Computed values

tetragonal copper zinc tin sulfide [I-4, tetragonal] was studied in SevenNet-0 (machine-learned potential), where its ΔH_f equals -0.47 eV atom⁻¹. As measured, it has a formation enthalpy of -467.6 kJ/mol. 6H-silicon carbide [P63mc, hexagonal] was studied in WC (remark: doubtful: it includes the strain energy of another functional's geometry), where its ΔH_f equals -0.26 eV atom⁻¹. In experiments on it, the formation enthalpy is -65.2 kJ/mol (6H, 298 K). orthorhombic Ga2NAs [Pmn21, orthorhombic] was studied in PBEsol+D3(BJ) (remark: doubtful: it includes the strain energy of another functional's geometry), where its ΔH_f equals -0.27 eV atom⁻¹. W3VS2Se6 [Pm] was studied in GGA-PBE (remark: doubtful: it includes the strain energy of another functional's geometry), where its ΔH_f equals -0.60 eV atom⁻¹. orthorhombic Hg5S3SeTe [Imm2, orthorhombic] was studied in LDA, where its ΔH_f equals -0.22 eV atom⁻¹. Ca2InTaO6 [P4/mmm] was studied in rev-vdW-DF2 (remark: doubtful: it includes the strain energy of another functional's geometry), where its ΔH_f equals -2.70 eV atom⁻¹. α-quartz germania was studied in GGA-PBEsol, where its ΔH_f equals -1.68 eV atom⁻¹. In experiments on GeO2 (P3121), the formation enthalpy is -550 kJ/mol, or -1.9 eV/atom (298 K, thermochemical tables). Within GGA-PBEsol, CoAs [P63mc] is found to have a ΔH_f of 0.02 eV atom⁻¹. Experiment gives CoAs (Pnma) a formation enthalpy of -40.6 kJ/mol (298.15 K). tetragonal Hf2SiGeO8 [I-4, tetragonal] was studied in r²SCAN (remark: doubtful: it includes the strain energy of another functional's geometry), where its ΔH_f equals -3.17 eV atom⁻¹. Within PET-OMAD-S (machine-learned potential), rhombohedral Sc3In2GaN6 [R3, rhombohedral] is found to have a ΔH_f of -0.98 eV atom⁻¹. tetragonal PtGe3Se3Te [P4/mmm, tetragonal] was studied in GGA-PBE (remark: doubtful: it includes the strain energy of another functional's geometry), where its ΔH_f equals -0.09 eV atom⁻¹. orthorhombic CsSnI2Br [Imma, orthorhombic] (ordered, space group C2/m) was studied in r²SCAN (remark: doubtful: it includes the strain energy of another functional's geometry), where its ΔH_f equals -1.28 eV atom⁻¹. Within GGA-PBEsol, trigonal MnPtNi [P3m1, trigonal] (remark: not the ground state) is found to have a ΔH_f of 0.00 eV atom⁻¹. Within MACE-MPA-0 (machine-learned potential), Ti4V4CN7 [Amm2] is found to have a ΔH_f of -1.34 eV atom⁻¹. Pt2VPdGe2Si2 [Pm] was studied in MACE-MPA-0 (machine-learned potential), where its ΔH_f equals -0.45 eV atom⁻¹. orthorhombic zinc aluminum selenide [Aem2, orthorhombic] was studied in GGA-PBE, where its ΔH_f equals -0.82 eV atom⁻¹.